When Os1 P1 Ti1 [P-62m] is calculated with DFT (r2SCAN), the density of states within about 0.2 eV of the Fermi level is 0.669 states/eV per atom.
We ran PET-OMat-S (machine-learned potential) on CrB-type ThIr and found that its shear modulus (Hill average) is 31.04 GPa, its Young's modulus (Hill average) is 86.21 GPa, its Poisson's ratio (Hill average) is 0.389, its longitudinal speed of sound in a polycrystal is 3.390 km/s, its transverse speed of sound in a polycrystal is 1.446 km/s and its elastic Debye temperature is 169.3 K. Experiment gives it a Debye temperature of 177 K (from the heat capacity).
When ordered ZnSn0.5Si0.5O3 [R3] (+2% biaxial strain parallel to (11-20)) is calculated with DFT (PBEsol), the energy relative to the unstrained cell is 8.043 meV/atom and the mean in-plane stress, positive in tension is 6.645 GPa.
When In1 Te5 Tl1 [C2] is calculated with PW91 (remark: doubtful: the gap is so narrow that the bands may be inverted), the hole mass (harmonic mean over directions) is 0.190 m_e.
When ordered ZnSe0.5Te0.5 [P3m1] (shear strain of +1.5% between the [11-20] and [1-100] directions) is calculated with Stillinger-Weber (force field) (remark: without LO-TO splitting), the highest zone-center phonon is 315 cm-1.
We ran SevenNet-l3i5 (machine-learned potential) on Ge1 O4 Zr1 [P-4m2] and found that its lowest optical phonon at the zone centre (negative if imaginary) is -86.57 cm⁻¹.
When Al2 In1 N6 Sc3 [Pmm2] is calculated with MACE-MPA-0 (machine-learned potential), the formation energy is -1.25 eV/atom.
When Sr2TiFeO6 [P4/mmm] (on the lattice of Sr2RuFeO6) is calculated with DFT (r2SCAN), the magnetic moment is 0.38 μB/atom.